compound	space group	system	method	calculated direct band gap [eV]	experiment
WN2	Fd-3m	+4.5% uniaxial strain along [001], other dimensions held	GW (G0W0 from PBE)	0.659	-
ordered W$_{0.5}$Mo$_{0.5}$STe	P3m1, #156	-	r²SCAN+rVV10	1.362	-
hexagonal zinc telluride	P6$_{3}$mc, #186	-	DFT-PBEsol	1.271	ZnTe (P63mc): band gap = 2.3 eV (nanostructure, micro-photoluminescence of single nanowires at room temperature)
In$_{2}$AlP$_{2}$As	Imm2, #44	-	HSE06@PBE	1.938	-
Cd5S3Se2	R3m	+3% biaxial strain in the (0001) plane	DFT (LDA)	0.474	-
GaAlSb2	P3m1	-	DFT-PBEsol	0.222	-
K$_{4}$ZnPAs	R3m, #160	-	HSE06@PBE	1.455	-
La$_{4}$N$_{3}$F$_{3}$	P2/m, #10	-	DFT-r2SCAN	1.496	-